Computed values

CoPt in P4/nmm, on the lattice of RuPt | MS-PBEl | density of states within about 0.2 eV of the Fermi energy 0.830 states/eV per atom | mean magnitude of the group velocity on the Fermi surface 4.098 10⁵ m/s | spin polarisation of the electronic states near the Fermi level -52.00 % | maximum spin magnetic moment on a single atom 2.065 μB [expt.: unstrained CoPt (CuAuI type, P4/mmm): ordered moment = 1.6 μB (for Co, atomically ordered)]
Ge₂Si₃C₂ in R3m, at 2 GPa | r2SCAN+SOC | density of states within about 0.4 eV of the Fermi energy 0.131 states/eV per atom
cubic InN | DFT-PBEsol | bulk modulus B0 135 GPa [expt.: InN (P63mc): bulk modulus = 126 GPa (powder)]
BaPtBiO₆ in P312, +0.5% uniaxial strain along [11-20] | DFT-PBEsol (remark: without LO-TO splitting) | highest phonon wavenumber at q = 0 (without LO–TO splitting) 629 cm⁻¹
HfCuNi in I4mm, on the lattice of HfPdNi | AM05 | density of states within about 0.2 eV of the Fermi energy 0.415 states/eV per atom | mean magnitude of the group velocity on the Fermi surface 4.722 10⁵ m/s
Ti₆Cd₂Cu in Fmmm, +2.25% uniaxial strain along [010], other dimensions held | WC | density of states within about 0.2 eV of the Fermi energy 0.868 states/eV per atom
ordered Zr₂Sn₀.₅Ge₀.₅ in Imma | DFT (r2SCAN) | theoretical band-gap energy 0.00 eV
Y2TaNbO8 in P2 | DFT-PBEsol | longitudinal acoustic velocity (polycrystalline average) 6.204 km/s | S-wave velocity of the polycrystalline material 3.295 km/s | Debye temperature from elastic constants 478.1 K
ordered Cd₀.₂₅Hg₀.₂₅Zn₀.₅Se in P4̄2m | vdW-DF-cx | hole effective mass mh* harmonically averaged over directions 0.112 m_0
chalcopyrite AgAlTe₂, +0.8% uniaxial strain along [110] | HLE16 | theoretical band-gap energy 1.88 eV [expt.: unstrained AgAlTe2 (I-42d): band gap = 2.27 eV]
Cu₂ThBr₆ in P3̄1m | r2SCAN+D3(BJ) | lowest zone-centre optic mode frequency (negative when imaginary) -35.34 cm⁻¹
Ag₃InGa₂Te₆ in C2 | optB88-vdW | mean atomic volume 33.4 Å^3/atom
Na₃LuCl₆ in R3 | WC | mean atomic volume 25.8 Å^3/atom
MnRh₂Al₃ in P4/mmm, +0.75% biaxial strain in the (001) plane | DFT (r2SCAN) | magnetic moment 0.45 μ_B/atom
Zr2PdSb3 in P-4m2 | optB88-vdW | ΔHf -0.60 eV/atom
Ta6O in C2/m, at 10 GPa | DFT (r2SCAN) | lowest zone-centre optic mode frequency (negative when imaginary) 101.5 cm⁻¹